Within DFT-PBEsol, HfS2Se2Zr [C2] is found to have a lowest optical phonon frequency at Γ (imaginary shown as negative) of 42.49 1/cm, a mean electronic dielectric constant ε∞ of 6.051 and an orientationally averaged refractive index in the long-wavelength limit of 2.460. Within rVV10, AsBaNi2P [P4mm] (ferromagnetic (110) sheets with alternating magnetization) is found to have a calculated band gap of 0.00 eV. NbMo [Pm-3m] was studied in DFT (LDA), where its compression modulus equals 243 GPa. AgAlO2 [R3m] (at 3 GPa) was studied in DFT-PBE, where its average volume per atom equals 10.9 Å3/atom. When AgAlO2 (P63/mmc) at ambient pressure is measured, the volume is 11.09 Å³/atom (diffraction). Within DFT-PBE, HfO4Ti [Cm] (under biaxial strain of +2% in the (010) plane) (remark: doubtful) is found to have a CBM effective mass of 3.82 m_0. Ag3Cu3Sn2 [Pmm2] was studied in DFT-r2SCAN, where its average volume per atom equals 16.6 Å3/atom. Within PBE0@PBE, vacancy-ordered double perovskite Br6Cs2Sn is found to have a calculated band gap of 3.13 eV. Within DFT-PBE, Mg [C2/m] is found to have a GH of 20.86 GPa, a Young's modulus E in the Hill approximation of 52.75 GPa, a ΔE relative to P63/mmc of -7.52 meV/atom, a polycrystalline Poisson's ratio ν (Hill average) of 0.264, an aggregate compressional wave velocity VP of 6.067 km s⁻¹ and a transverse acoustic velocity vT in polycrystalline form of 3.435 km s⁻¹. Experimentally, Mg (P63/mmc) has a Poisson's ratio of 0.291 (293 K, isotropic aggregate) and a transverse speed of sound of 3050 m/s, or 3.05 km/s (298 K, annealed). Experimentally, Mg (hcp, P63/mmc) has a shear modulus of 16.5 GPa, a Young's modulus of 44 GPa and a longitudinal speed of sound of 5797 m/s (polycrystal). Within DFT-r2SCAN, AlGa6N7 [C2/m] (under biaxial strain of +1% in the (100) plane) is found to have a CBM effective mass of 0.26 m_0. MoO12W3 [P4mm] (under biaxial strain of -1% in the (001) plane) was studied in DFT-PBEsol, where its average in-plane stress (tensile positive) equals -4.445 GPa. Within GFN1-xTB (tight binding), Mo4S3Se5 [Pm] (remark: doubtful: it relaxed to a cell whose proportions differ from the given one's by over 8%) is found to have a directional harmonic mean hole mass ⟨1/mh*⟩⁻¹ of 1.185 m_0. Cd2OS [P4/mmm] (under biaxial strain of -0.5% in the (110) plane) was studied in DFT-r2SCAN, where its lattice strain perpendicular to the (110) planes equals 0.464 %. AlGaNi8Y2 [Cmmm] was studied in PET-OMat-S (machine-learned potential), where its formation enthalpy equals -0.51 eV per atom. GeSi14Sn [P-42m] was studied in DFT-PBE (remark: doubtful: it includes the strain energy of another functional's geometry), where its formation enthalpy equals 0.05 eV per atom. B2Ir3Pt3Ta2 [P4mm] was studied in MACE-MPA-0 (machine-learned potential) (remark: without LO-TO splitting), where its highest optical phonon frequency at Γ equals 697 1/cm. Co2MoVP4 [P-6m2] was studied in DFT (LDA), where its a equals 3.234 Å, its c-axis lattice parameter equals 10.92 Å, its crystal density equals 6.521 g/cc and its mean distance to the closest neighbouring atom equals 2.265 Å.